DFT results

crystal	space group	case	method	remark	result	experimental value
NbRuRhAl	P4mm	(110) surface, 6.3 Å film	HSE06 hybrid DFT	-	E_vac − E_F 4.56 eV	-
ordered W0.5Mo0.5S2	-	neutral missing Mo atom in a sheet, 24-atom supercell, elemental reference states	DFT-LDA	doubtful: it includes the strain energy of another functional's geometry	formation energy 7.54 eV	-
Ge1 Hg2 Te4	C2, monoclinic	-	r2SCAN meta-GGA	-	calculated electronic band gap 0.42 eV	Ge1 Hg2 Te4 (I-4): band gap 0.4 eV (polycrystal, Goldsmid-Sharp estimate from the measured Seebeck maximum)
La3GaSi	P21/m	(010) surface, 9.7 Å film	HSE06 hybrid DFT	-	calculated electronic band gap 0.00 eV	-
BiF2Cl	Cmcm	(001) surface, 10.8 Å film	HSE06 hybrid DFT	-	calculated electronic band gap 4.57 eV	-
As4 Ca3 Cu2 Ni2	P-3m1, trigonal	neutral missing Cu atom, 33 atoms/cell	DFT (PBEsol)	-	density of states within about 0.4 eV of the Fermi energy 0.424 states/eV per atom	-
Ge2 Ir1 Ni3	Pmc21, orthorhombic	Ga on the Ge site (next to 4 Ir and 5 Ni), site fraction 1/8	BEEF-vdW	doubtful: it includes the strain energy of another functional's geometry	ΔE_sub -0.19 eV	-
Hf2 Se6 Ti1	C2/m, monoclinic	-	HSE06+D3	-	ρ_calc 6.625 g/cc; average nearest-neighbor distance ⟨d_NN⟩ 2.598 Å; lattice parameter a 14.08 Å; unit cell dimension b 3.676 Å; c 8.944 Å; lattice angle β of the conventional cell 107.9 °	-
Sn5STe4	R-3m	-	DFT (PBEsol)	without LO-TO splitting	ω_max(Γ) 184 cm⁻¹	-
TiNb3C2P2	P3m1	(11-20) surface, 8.1 Å film	DFT-LDA	doubtful: it includes the strain energy of another functional's geometry	γ_surf 3.02 J m⁻²	-
La1 O6 Ru1 Sb1 (11-20) surface	P312, trigonal	10.5 Å thick film	r2SCAN meta-GGA	-	highest spin magnetic moment among all atomic sites 1.159 μ_B	-
Au4 Pt1 Y5 (110) surface	P4/mmm, tetragonal	10.0 Å thick film	HSE06 hybrid DFT	-	calculated electronic band gap 0.00 eV	-
Co1 Ge4 Nb1 Ni3 W3	Pm, monoclinic	-	r2SCAN+rVV10	-	calculated electronic band gap 0.00 eV	-
Rh2Co5	R-3m	-	DFT (PBEsol)	-	density of states within about 0.4 eV of the Fermi energy 1.303 states/eV per atom; spin polarisation near the Fermi level -32.50 %; highest spin magnetic moment among all atomic sites 1.793 μ_B	-
Al11 As4 Mg1 N8	Cm, monoclinic	dopants close together	r2SCAN meta-GGA	-	minimum distance between the two magnesium atoms 2.959 Å	-
Zr2TiSi2	P4/mbm	(100) surface, 13.6 Å film	GAM	doubtful: it includes the strain energy of another functional's geometry	γ_surf 2.79 J m⁻²	-
Nb1 O5 V1	Pnma, orthorhombic	Ge on the O site (site 3 of 4), site fraction 1/20	r2SCAN meta-GGA	-	calculated largest gap near E_F 1.726 eV; calculated occupied-unoccupied gap 0.283 eV	-
Ti4IrAu	P4/mmm	-	HSE06 hybrid DFT	-	calculated electronic band gap 0.00 eV	-
chalcopyrite CuBSe2	-	Te on the Cu site, site fraction 1/10	r2SCAN0	-	calculated occupied-unoccupied gap 1.836 eV; total spin magnetic moment of the cell 1 μ_B; highest spin magnetic moment among all atomic sites 0.343 μ_B	-
ordered Ag2CdSiSe0.5S0.5Te3	P1, triclinic	-	r2SCAN meta-GGA	-	hole effective mass (harmonic mean over directions) 0.335 mₑ; E_mix (ref. Ag2CdSiSTe3 and Ag2CdSiSeTe3, both P1) -3.351 meV/atom	-
Ni2 Pu2 Sn1 (100) surface	P4/mbm, tetragonal	7.0 Å thick film	DFT (PBEsol)	not the ground state	γ_surf 1.50 J m⁻²	-
C24 Mo13 Si2 Ti13	P1, triclinic	distant pair	r2SCAN meta-GGA	-	minimum distance between the two silicon atoms 3.913 Å	-
SrPbZnReO6	I-4	-	r2SCAN meta-GGA	-	E_f -1.94 eV atom⁻¹	-
Cl6 Rb2 Re1	Fm-3m, cubic	-	HSEsol	not the ground state	calculated electronic band gap 2.79 eV	-
ordered Mg0.25Cd0.25Hg0.5S	I-42m, tetragonal	-	DFT (PBEsol)	-	V/N 24.5 Å^3/atom	-
Pd3 Zr1 (100) surface	I4/mmm, tetragonal	5.9 Å thick film	HSE06 hybrid DFT	doubtful: it includes the strain energy of another functional's geometry	γ_surf 1.94 J m⁻²	-
Ga1 Nb4 Ni1	P4/mcc, tetragonal	-	HSE06 hybrid DFT	-	density of states within about 0.4 eV of the Fermi energy 0.572 states/eV per atom	-
Pt3Al	I4/mcm	-	r2SCAN meta-GGA	-	density of states within about 0.4 eV of the Fermi energy 0.477 states/eV per atom	-
Bi1 Cs1 H1 In1	P3m1, trigonal	-	PET-MAD-S 1.6 (machine-learned potential)	-	min. optical phonon freq. at Γ (imag. as negative) 53.76 cm⁻¹	-
Ni1 O3 Se1 (100) surface	Pnma, orthorhombic	5.8 Å thick film	HISS	not the ground state	calculated electronic band gap 4.46 eV	-
Nb6AlGa	Pm-3	-	r2SCAN meta-GGA	-	ρ_calc 7.869 g/cc; average nearest-neighbor distance ⟨d_NN⟩ 2.631 Å; lattice parameter a 5.168 Å; average distance between Al and its 12 nearest neighbours 2.881 Å; average distance between Ga and its 12 nearest neighbours 2.898 Å	-
Pd3CuZn	Cmcm	-	r2SCAN+SOC	doubtful	density of states within about 0.2 eV of the Fermi energy 0.385 states/eV per atom	-